DFT results

niobium vanadium oxide (Nb3VO8) (Cmmm, No. 65) by rSCAN -> net moment 0.33 μB/atom
orthorhombic copper germanium selenide, +1% biaxial strain in the (001) plane by r2SCAN -> volume 21.7 Å³/atom; vs measured: unstrained Cu2GeSe3 (Cc): volume 21.48 Å³/atom (293 K, diffraction)